Calculated properties

- AgHoSe2 [I41/amd]: MACE-MPA-0 (machine-learned potential) (remark: without LO-TO splitting) highest phonon wavenumber at q = 0 (without LO–TO splitting) 156 1/cm
- InScY2N4 [Cm], +1% isotropic strain within the (001) plane: DFT (PBEsol) (remark: doubtful) static ε_r 64
- B33 ZrCu: DFT (PBE) average volume per atom 18 Å^3/atom
- fluorite-type MgF2 [Fm-3m], at 8 GPa: DFT (PBE) average volume per atom 10 Å^3/atom; vs observed: MgF2 (P42/mnm) at ambient pressure: volume 10.87 Å³/atom (diffraction)
- cubic CeO2: r2SCAN meta-GGA E_form -3.7 eV/atom; vs observed: formation enthalpy -1088.7 kJ/mol (298 K)
- 21R-SiC [R3m], +1.5% isotropic strain within the (11-20) plane: DFT-LDA (remark: doubtful) strain energy E_s 7.865 meV/atom
- orthorhombic ZnSiN2 [Pna21], -3% uniaxial strain along [001]: DFT (PBE) computed direct band gap 3.733 eV
- BaSnGe3O9 [P-6c2]: DFT (PBEsol) computed energy band gap 2.9 eV